TaO2 [P21/c]; DFT (r2SCAN); calculated band gap: 0.30 eV; vs experiment: TaO2 (P42/mnm): band gap = 0.3 eV (film, spectroscopic ellipsometry)
TiTe [P-6m2]; DFT-PBEsol; heat of formation: -0.72 eV atom⁻¹
Mo₂S₂SeTe, two-dimensional structure; DFT (r2SCAN) (remark: doubtful); harmonic average of the effective mass of holes over crystal directions: 0.638 mₑ
sodium hydrogen selenide (NaHSe) [P2₁/m], applied [001]–[010] shear of +1.5%; DFT (r2SCAN) (remark: doubtful); harmonic average of the effective mass of holes over crystal directions: 0.754 mₑ
NiO₈Pt₃ [P3̄m1]; rev-vdW-DF2; volume: 11.3 Å^3/atom
MoPd₃ [P6₃/mmc]; vdW-DF-cx; DOS within ~0.2 eV of E_F: 0.901 states/eV per atom
C₁₈H₈N₄O₂ [C2/m]; BEEF-vdW (remark: doubtful: it includes the strain energy of another functional's geometry); heat of formation: -0.07 eV atom⁻¹
RbKAgAs [P21/m]; PET-OMat-S (machine-learned potential); bulk modulus K: 17 GPa
strontium chromate (SrCrO₄) [Pnma], with the lattice vectors of BaCrO₄; DFT (r2SCAN); median of the optical transition energies: 6.189 eV
Ni₇Zn₃ [C2/m], (010)-layered antiferromagnetic order; DFT-PBEsol (remark: doubtful: a label or description may not fit the structure that was computed); DOS within ~0.4 eV of E_F: 1.147 states/eV per atom; largest atomic spin magnetic moment: 0.256 Bohr magnetons; total energy relative to the FM-initialised calculation: 3.29 meV per Ni atom
AlBN2 [Aem2]; rev-vdW-DF2; electron effective mass m*: 0.54 mₑ
HfSe₄Ta [P3̄m1]; rVV10; volume: 24.2 Å^3/atom